Simulation summary

PET-OMAD-S (machine-learned potential) predicts that orthorhombic ZnSiN2 [Pna21] has a cell volume per atom of 10.3 Å³ per atom.
DFT (LDA) predicts that a neutral O interstitial in C15 HfZn2 [Fd-3m] (24-atom cell, Zn-rich) (remark: doubtful: it includes the strain energy of another functional's geometry) has a ΔEf of -4.09 eV.
SevenNet-0 (machine-learned potential) gives the (10-10) facet of HfZr2N3 [P-3m1] (thickness t = 8.3 Å) a γ_surf of 2.01 J/m².
PET-OMat-S (machine-learned potential) predicts that Ga5AlAs5Sb [P3m1] has a C44 of 29.44 GPa, a ν_VRH of 0.246 and a Vickers hardness (empirical model) of 5.185 GPa.
optB88-vdW predicts that a neutral titanium interstitial in HfTiSSe3 [P3m1] (24-atom simulation cell) has an electronic DOS in a window of about ±0.4 eV centered on the Fermi energy of 0.420 states/eV per atom.
SCAN gives the (001) facet of B20 cobalt monogermanide [P213] (thickness t = 9.3 Å) (remark: doubtful: it includes the strain energy of another functional's geometry) a γ_surf of 1.56 J/m².
DFT (r2SCAN) predicts that a germanium dopant on an arsenic site in V6SiAs [Pm-3] (1 out of 4) (remark: doubtful) has an electronic DOS in a window of about ±0.4 eV centered on the Fermi energy of 0.896 states/eV per atom.
optB88-vdW gives a neutral oxygen-site vacancy (site 5 of 6) in CdZn5O6 [P3m1] (36-atom simulation cell, with respect to the elemental phases) (remark: doubtful: it includes the strain energy of another functional's geometry) a ΔEf of 4.59 eV.
DFT-PBE gives an oxygen dopant on a nitrogen site (next to 2 Ti and 4 Zr) in ZrTiN2 [P4/mmm] (1 out of 16) a substitution energy of -1.59 eV.
PBE0 predicts that Ba2SrTi3O9 [P4mm] has a computed widest band gap in the vicinity of the Fermi level of 4.066 eV and a computed E_LUMO − E_HOMO of 4.066 eV.
HSE06@PBE gives a sheet of β-InSe [P63/mmc] (3 layers) a computed energy gap of 1.48 eV. When InSe (P63/mmc) is measured, the band gap is 1.34 eV (as the energy of the lowest free exciton, at 17 K, by optical absorption, on a single crystal).
hybrid DFT (HSE06) predicts that a neutral sulfur-site vacancy in a sheet of tungsten disulphide (36-atom simulation cell) has an E_vac − E_VBM of 6.19 eV.